Ba2LaRuO6 (R-3)
functional: HSE06
remark: not the ground state; doubtful: differences from other cells or methods may come from unequal k-meshes, smearings or other settings
largest on-site spin moment: 1.689 Bohr magnetons
lab value: Ba2LaRuO6 (P-1): ordered moment = 1.96 μB (powder, for Ru, neutron diffraction)

CSi3 (P-6m2), +1.5% biaxial strain in the (0001) plane
functional: GFN1-xTB (tight binding)
mean atomic volume: 17 A^3/atom

Nb3Al2 (P4/mbm)
functional: MACE-MPA-0 (machine-learned potential)
C44: 112.9 GPa
VRH Poisson's ratio: 0.307
polycrystalline longitudinal sound velocity: 7.044 km s⁻¹
transverse acoustic velocity vT in polycrystalline form: 3.718 km s⁻¹
Debye temperature ΘD from the average sound velocity: 479.6 K

SiSn (R-3m)
functional: TPSS
mean atomic volume: 28 A^3/atom